First-principles data

Within AM05, ordered PdGe0.5Si0.5 (space group P4/mmm) is found to have a volume per atom of 14.6 Å^3/atom.

Within AM05, KLaZr2O6 (potassium lanthanum zirconium oxide) (space group Amm2) is found to have a volume per atom of 14.1 Å^3/atom.

Within DFT (r2SCAN), Hf1 O8 Si2 Sn1 (space group Imm2) (+1.6% biaxial strain parallel to (001)) is found to have a volume per atom of 10.3 Å^3/atom.

Within rigid-ion Morse (force field), ordered Mg0.5Zn0.5O (space group Cm) is found to have a volume per atom of 11.8 Å^3/atom.

Within PET-OMat-S (machine-learned potential), MnCoS (manganese cobalt sulfide) (space group F-43m) (external pressure of 1.5 GPa) is found to have a volume per atom of 13.4 Å^3/atom.

Within SevenNet-0 (machine-learned potential), FeCo3PdNi3 (space group P-4m2) (+2.4% uniaxial strain along [001]) is found to have a volume per atom of 11.5 Å^3/atom.

rocksalt magnesia (-1.6% biaxial strain parallel to (111)) was studied in DFT (PBE), where its volume per atom equals 9.3 Å^3/atom. In experiments on unstrained MgO (Fm-3m), the volume is 9.35 Å³/atom (300 K, diffraction).

1T-platinum ditelluride (-1.5% biaxial strain parallel to (10-10)) was studied in DFT (PBEsol), where its volume per atom equals 24.7 Å^3/atom. Measurements on unstrained PtTe2 (P-3m1) find a volume of 24.43 Å³/atom (diffraction).

As1 B4 P1 Sb2 (space group P-42m) was studied in DFT (PBE), where its volume per atom equals 15.5 Å^3/atom.

Within DFT (PBE), Ba2PbHf3O9 (barium lead hafnium oxide) (space group P4/mmm) is found to have a volume per atom of 14.8 Å^3/atom.

Within DFT-LDA, NbMoS3Se (space group P3m1) is found to have a volume per atom of 18.2 Å^3/atom.

Within MACE-MPA-0 (machine-learned potential), Co4NiSi10 (cobalt nickel silicide) (space group Immm) is found to have a volume per atom of 13.0 Å^3/atom.